According to r2SCAN with independent particles and r2SCAN's gap, at long wavelengths, rocksalt calcium sulphide in Fm$\bar{3}$m (r2SCAN-optimized structure) has a refractive index of 2.20 and a birefringence of 0.000.
According to B3LYP, monoclinic Bi$_4$O$_3$(BO$_3$)$_2$ in P2$_1$/c (remark: of the electrons alone, at long wavelengths) has a refractive index of 2.14 and a birefringence of 0.0562.
According to r2SCAN meta-GGA, orthorhombic cadmium antimonide (CdSb) in Pbca (r2SCAN-D4 optimized structure) (remark: of the electrons alone, at long wavelengths) has a refractive index of 4.52 and a birefringence of 0.207. Experimentally, it has a refractive index of 4.57 (at 3000 nm, middle principal value, quoted from Zavetova).
At the revPBE level, scheelite-type barium tungstate (remark: of the electrons alone, at long wavelengths) shows a refractive index of 1.80 and a birefringence of 0.00525. In the lab, it shows a refractive index of 1.84 (tetragonal, at 1064 nm).
According to DFT (PBEsol), Mg2Si in Fm-3m (remark: of the electrons alone, at long wavelengths) has a refractive index of 3.94 and a birefringence of 0.000. When Mg2Si (Fm-3m) is measured, the refractive index is 3.65.
According to HSE06 hybrid DFT, B1 strontium selenide (geometry from r2SCAN plus rVV10 nonlocal correlation) (remark: on the structure from r²SCAN+rVV10, of the electrons alone, at long wavelengths) has a refractive index of 2.16 and a birefringence of 0.000. In experiments on it, the refractive index is 2.22 (at 589 nm).
According to HSE06 hybrid DFT, cubic magnesium germanide (remark: of the electrons alone, at long wavelengths) has a refractive index of 3.68 and a birefringence of 0.000. Experiment gives it a refractive index of 3.9 (at 550 nm, approximate value).
At the B3LYP level, rocksalt strontium sulphide in Fm$\bar{3}$m (remark: of the electrons alone, at long wavelengths) shows a refractive index of 2.02 and a birefringence of 0.000. In the lab, it shows a refractive index of 2.107 (at 589 nm, 298 K).
At the HSE06 hybrid DFT level, double perovskite WCoBa₂O₆ (on the r2SCAN+D3 structure) (remark: on the structure from r²SCAN+D3, of the electrons alone, at long wavelengths) shows a refractive index of 2.14 and a birefringence of 0.000.
According to revPBE+D3, beta-GaS in P63/mmc (remark: of the electrons alone, at long wavelengths) has a refractive index of 2.58 and a birefringence of 0.232. Measurements on it find a refractive index of 2.715 (at 633 nm).
According to BLYP, α-KNO3 in Pnma (remark: of the electrons alone, at long wavelengths) has a refractive index of 1.42 and a birefringence of 0.163. In the lab, it shows a refractive index of 1.335 (at 589 nm, lower of two listed indices) and a size of the birefringence of 0.172 (niter, single crystal, at 589 nm).
At the r2SCAN meta-GGA level, PrScO3 in Pnma (remark: of the electrons alone, at long wavelengths) shows a refractive index of 2.14 and a birefringence of 0.0533. Experiment gives PrScO3 (Pnma) a refractive index of 2.2 (film, ellipsometry at 400 nm).